Computed values

hexagonal Au3Zn in #194 | vdW-DF3-opt1 | volume per atom: 16.5 Å³/atom [observed: Au3Zn (Cmce): volume 16.26 Å³/atom (diffraction)]
15R-SiC, under uniaxial strain of +1.6% in the [11-20] direction | r2SCAN meta-GGA | volume per atom: 10.5 Å³/atom [observed: unstrained SiC (P3m1): volume 10.34 Å³/atom (diffraction)]